Simulation summary

Formula	Symmetry	Case	Method	Result	experiment
ordered Hf0.75Zr0.25O2	I-42m	neutral antisite zirconium on the hafnium sublattice (site 2 of 2), 24 atoms per supercell	PBE0	calculated maximum gap around the Fermi energy 6.791 eV; calculated HOMO-LUMO energy gap ΔEHL 6.791 eV	-
InGa2AlO6	Cm	neutral In-on-Ga antisite (site 2 of 2), 30-atom cell	HSE06@PBE	calculated maximum gap around the Fermi energy 3.670 eV; calculated HOMO-LUMO energy gap ΔEHL 3.670 eV	-
C3 Ge1 Si2	P3m1	-	LDA	calculated maximum gap around the Fermi energy 1.301 eV; calculated HOMO-LUMO energy gap ΔEHL 1.301 eV	-
Sb1 Te3 Tl3	R3m	zinc substitutional on thallium, doped with 8.33% zinc	r²SCAN	calculated maximum gap around the Fermi energy 0.605 eV; calculated HOMO-LUMO energy gap ΔEHL 0.000 eV	-
LiTaO3	Cmcm	neutral Ta-on-Li antisite, 30-atom cell	GGA-PBE	calculated maximum gap around the Fermi energy 1.976 eV; calculated HOMO-LUMO energy gap ΔEHL 0.000 eV	undoped LiTaO3 (R3c): band gap = 4.7 eV
Mg2ZnO3	P-3m1	neutral Mg-on-Zn antisite, 24-atom cell	PBE+D3(BJ)	calculated maximum gap around the Fermi energy 3.315 eV; calculated HOMO-LUMO energy gap ΔEHL 3.315 eV	-
Ga3AlO6	Cm	neutral Ga vacancy (site 1 of 3), 30-atom cell	HSE06+D3(BJ)-ATM	calculated maximum gap around the Fermi energy 2.996 eV; calculated HOMO-LUMO energy gap ΔEHL 0.721 eV; total magnetization of the cell 3 μ_B; largest local magnetic moment (spin contribution) 0.677 μ_B	Al0.5Ga1.5O3 (alloy, monoclinic beta, C2/m): band gap = 5.15 eV (film, XPS energy loss onset)
Pd1 Pt3 S4	Fmmm	neutral antisite palladium on the platinum sublattice (site 2 of 2), 24 atoms per supercell	HSE	calculated maximum gap around the Fermi energy 1.315 eV; calculated HOMO-LUMO energy gap ΔEHL 1.315 eV	-
Si	P-1	carbon on a lattice site (site 4 of 4), 1 out of 32	HSE06@PBE	calculated maximum gap around the Fermi energy 0.847 eV; calculated HOMO-LUMO energy gap ΔEHL 0.847 eV	undoped Si (diamond, Fd-3m): band gap = 1.17 eV
demicheleite-(Br) (BiSBr)	Pnma	-	r2SCAN+rVV10	calculated maximum gap around the Fermi energy 2.240 eV; calculated HOMO-LUMO energy gap ΔEHL 2.240 eV	optical gap = 1.96 eV (optical absorption)
MoS2	-	sheet, under +1.2% of biaxial strain in its plane	GGA-PBEsol	calculated maximum gap around the Fermi energy 1.577 eV; calculated HOMO-LUMO energy gap ΔEHL 1.577 eV	-
BiSbTe3	-	sheet	HSE	calculated maximum gap around the Fermi energy 1.128 eV; calculated HOMO-LUMO energy gap ΔEHL 1.128 eV	-
ordered Al0.75Ga0.25P	P-43m	-	HSE	calculated maximum gap around the Fermi energy 2.297 eV; calculated HOMO-LUMO energy gap ΔEHL 2.297 eV	-
ordered CdSe0.5Te0.5	R3m	sulfur substitutional on selenium, 1 out of 7	mBJ	calculated maximum gap around the Fermi energy 1.355 eV; calculated HOMO-LUMO energy gap ΔEHL 1.355 eV	-
tetragonal PbTiO3	P4mm	neutral Li interstitial, 30-atom cell	HSE	calculated maximum gap around the Fermi energy 2.595 eV; calculated HOMO-LUMO energy gap ΔEHL 0.000 eV	-
I2 Zn1	-	selenium substitutional on iodine in a sheet, 1 out of 24	HSE	calculated maximum gap around the Fermi energy 2.205 eV; calculated HOMO-LUMO energy gap ΔEHL 1.644 eV; total magnetization of the cell 1 μ_B; largest local magnetic moment (spin contribution) 0.502 μ_B	-